Q: What does DFT-PBEsol give for Ge4SiC5 (space group Cm, #8) (+1.5% uniaxial strain along [010], other dimensions held)?
A: The energy relative to the unstrained structure is 2.255 meV atom⁻¹ and the applied uniaxial stress (σ > 0 for tension) is 4.032 GPa.

Q: What does DFT-PBEsol give for ScNbRuIn (space group P4mm, #99) (+0.8% uniaxial strain along [100])?
A: The density of electronic states g(E) within roughly 0.2 eV on either side of the Fermi level is 0.790 states/eV per atom, the avg. Fermi velocity v_F is 2.430 10⁵ m/s, the energy relative to the unstrained structure is 0.707 meV atom⁻¹ and the applied uniaxial stress (σ > 0 for tension) is 1.597 GPa.

Task: estimate the r²SCAN+rVV10 result for RePt2SSe5 (space group P3m1, #156) (remark: doubtful).
Answer: average volume per atom 20.9 Å^3/atom

Task: estimate the TM result for CuPtOCl2 (space group C2/c, #15) (on the lattice of PdPtOCl2) (remark: doubtful: a missing or small moment may come from starting with too little spin, or none).
Answer: theoretical bandgap 0.00 eV

Q: What does PET-MAD-S 1.6 (machine-learned potential) give for Ta5C6 (space group Cmmm) (remark: without LO-TO splitting)?
A: The highest-frequency Γ mode without LO–TO splitting is 923 cm⁻¹.

Task: estimate the MACE-MPA-0 (machine-learned potential) result for Cu4Hg2SnGeTe8 (space group Amm2, #38).
Answer: lowest q = 0 optical phonon frequency ν_opt (minus sign if imaginary) 28.96 cm⁻¹

Q: What does DFT-PBEsol give for Hg3STe2 (space group Imm2, #44)?
A: The formation enthalpy is -0.14 eV per atom.

Q: What does rev-vdW-DF2 give for Ge2TeSe (space group P4/mmm, #123)?
A: The polycrystalline shear modulus in the Voigt-Reuss-Hill approximation is 42.73 GPa, the Young's modulus (Voigt–Reuss–Hill average) is 101.4 GPa, the elastic stiffness c11 is 110.0 GPa, the elastic stiffness c12 is 53.31 GPa, the elastic stiffness c13 is -0.31 GPa and the elastic stiffness c33 is 159.7 GPa.

Q: What does DFT-HSE06 give for Sc4AuCu2Ga (space group R-3m, #166)?
A: The theoretical bandgap is 0.00 eV.

Task: estimate the PET-OMat-S (machine-learned potential) result for Ti2PdNi3Al2 (space group P3m1, #156).
Answer: lowest q = 0 optical phonon frequency ν_opt (minus sign if imaginary) 87.61 cm⁻¹

Q: What does MACE-MPA-0 (machine-learned potential) give for Sc4PtCdAlGa (space group R3m, #160) (remark: without LO-TO splitting)?
A: The highest-frequency Γ mode without LO–TO splitting is 253 cm⁻¹.

Task: estimate the DFT-PBEsol result for Hf2Mn4Al3 (space group P-3m1, #164).
Answer: density of electronic states g(E) within roughly 0.2 eV on either side of the Fermi level 0.627 states/eV per atom, spin polarisation near the Fermi level -92.71 %, largest single-site spin moment (m_max) 1.408 μ_B, MAE per atom (> 0 for easy axis) 0.151 meV atom⁻¹, magnetocrystalline anisotropy energy per unit volume (positive values favor an easy axis) 1.752 MJ/m³ and orbital magnetic moment of the most magnetic element 0.018 μ_B

Task: estimate the DFT-PBEsol result for Cr7Ge (space group Pm-3, #200).
Answer: formation enthalpy -0.01 eV per atom

Q: What does rVV10 give for C7H8Se (space group P21, #4)?
A: The theoretical bandgap is 2.92 eV.

Task: estimate the HLE17 result for Cs2CuRhF6 (space group Fm-3m, #225).
Answer: conduction-band effective mass 1.43 m_0

Task: estimate the DFT-HSE06 result for Ca3NiMnO6 (space group R-3c) (-1.2% biaxial strain in the (11-20) plane) (remark: not the ground state).
Answer: largest single-site spin moment (m_max) 2.888 μ_B and median optical transition energy 9.583 eV
When unstrained Ca3NiMnO6 (R-3c) is measured, the ordered moment is 2.2 μB (for Mn, neutron powder diffraction).

Q: What does DFT-PBEsol give for Ni5Al3 (space group Cmmm, #65)?
A: The average volume per atom is 11.3 Å^3/atom.

Q: What does DFT-PBEsol give for NbAgSi2 (space group P4/nmm, #129)?
A: The K_0 is 162 GPa.

Q: What does PET-OMAD-S (machine-learned potential) give for NaInGa4Se8 (space group P-42m, #111) (on the lattice of CuInGa4Se8)?
A: The elastic stiffness c11 is 71.63 GPa, the elastic stiffness c12 is 50.26 GPa, the elastic stiffness c13 is 29.32 GPa, the elastic stiffness c33 is 25.66 GPa and the elastic stiffness c44 is -0.55 GPa.

Q: What does DFT (LDA) give for Al2SeS (space group P2/m)?
A: The conduction-band effective mass is 0.87 m_0.

Task: estimate the r²SCAN+SOC result for Zr5Ir4Co (space group P4/mmm).
Answer: net magnetization 0.11 μ_B/atom

Task: estimate the PET-OMat-S (machine-learned potential) result for Co5Al4 (space group I4/mmm, #139) (remark: without LO-TO splitting).
Answer: highest-frequency Γ mode without LO–TO splitting 379 cm⁻¹

Task: estimate the EAM (force field) result for Cu7Ag2 (space group P-31m, #162).
Answer: lowest q = 0 optical phonon frequency ν_opt (minus sign if imaginary) 58.04 cm⁻¹

Task: estimate the DFT-PBEsol result for CaRuCuSi2 (space group I-4m2) (-1.5% biaxial strain in the (001) plane).
Answer: average volume per atom 15.8 Å^3/atom

Q: What does DFT-r2SCAN give for TaRuCoAl (space group Pmmm, #47)?
A: The formation enthalpy is -0.51 eV per atom.

Task: estimate the PET-OMAD-S (machine-learned potential) result for Ti4Pd4Cu4Ga2AlIn (space group I-42m, #121).
Answer: formation enthalpy -0.49 eV per atom

Q: What does PBE0 give for Hf2ZrSnS8 (space group P2/m)?
A: The theoretical minimum vertical band gap is 2.175 eV.

Q: What does DFT-PBEsol give for YScAu2Sn2 (space group P3m1, #156)?
A: The average volume per atom is 21.8 Å^3/atom.

Task: estimate the DFT-HSE06 result for InBiS2 (space group C2/c, #15).
Answer: density of electronic states g(E) within roughly 0.2 eV on either side of the Fermi level 0.133 states/eV per atom

Q: What does DFT-HSE06 give for FePb2C6N6 (space group P-3)?
A: The theoretical minimum vertical band gap is 4.811 eV.

Q: What does MACE-MPA-0 (machine-learned potential) give for Ta3Cu4 (space group I4/mmm, #139)?
A: The average volume per atom is 14.7 Å^3/atom.

Q: What does DFT-PBEsol give for CdMoIr2 (space group P4/mmm)?
A: The Θ_D (elastic) is 357.5 K.